Computed values

Crystal & Space group & Case & Method & Result & observed \\
\hline
NiAs-type MgTe & P63/mmc & - & PBEsol & volume 25.8 Å³/atom & MgTe (P63mc): volume = 32.42 Å³/atom (diffraction) \\
AuZnAgSiTe$_{4}$ & I$\bar{4}$, no. 82 & temperature: 300, mass of: Au, mass: 108.0 & Boltzmann equation in r²SCAN, with Au's mass set to 108 & mean width of the phonons, as a share of their frequency, at 300 K by the Boltzmann equation in r2SCAN, with one element's mass changed 8.93 % & - \\
WAgO$_{3}$(310) surface & Pm$\bar{3}$m, no. 221 & - & r2SCAN & work function 4.29 eV & - \\
gallium(130) surface & Pnnm, no. 58 & - & PBEsol & work function 4.18 eV & Ga (Cmce): work function = 4.2 eV \\
YSr$_{3}$O$_{4}$ & P2/c, no. 13 & - & r²SCAN+rVV10 & bulk modulus 111 GPa & - \\
Ta$_{2}$HfMg$_{3}$Nd$_{2}$La$_{2}$Ba$_{2}$O$_{18}$ & P2$_{1}$/c, no. 14 & temperature: 600 & Boltzmann equation in r²SCAN & mean width of the phonons, as a share of their frequency, at 600 K by the Boltzmann equation in r2SCAN 9.56 % & - \\
RuNi$_{2}$Zr$_{2}$GdSb$_{3}$ & P3m1, no. 156 & - & HSE06 & computed least direct gap 0.84 eV & - \\
Sc$_{4}$As$_{3}$Te(10$\bar{1}$2) surface & P6$_{3}$/mmc, no. 194 & - & r2SCAN & surface energy 1.15 J/m2 & - \\
TiGeWO$_{6}$ & Cmmm, no. 65 & - & r²SCANh & formation energy -2.40 eV/atom & - \\
Hg$_{6}$Ca$_{5}$O$_{11}$(001) surface & Cmcm, no. 63 & - & r2SCAN & surface energy 0.45 J/m2 & - \\
La$_{4}$GeSe$_{3}$ & Pm$\bar{3}$m, no. 221 & - & r²SCAN+rVV10 & width of the hyperbolic range of photon energy 0.00 eV; chroma C* 3; lightness L* 59; redness a* -3; yellowness b* 0.0; least plasma energy over polarisations 3.56 eV & - \\
rhombohedral bismuth triiodide & - & - & r²SCAN+rVV10 & shear modulus 7 GPa; Young's modulus 18 GPa & - \\
rubidium molybdate(20$\bar{1}$) surface & C2/m, no. 12 & - & r2SCAN & surface energy 0.22 J/m2 & - \\
TlYO3 & Ibca & - & HSE06 & computed band gap 2.05 eV & - \\
LiNiRhSb & P4/nmm & (112) surface, no spin & r2SCAN & surface energy 1.01 J/m2 & - \\
Sn$_{2}$Ga$_{6}$GeSe$_{9}$ & P31m, no. 157 & - & r²SCAN+rVV10 with independent particles and HSE06's gap, at long wavelengths & long-wave birefringence by independent particles 0.096; long-wave refractive index by independent particles 2.77 & - \\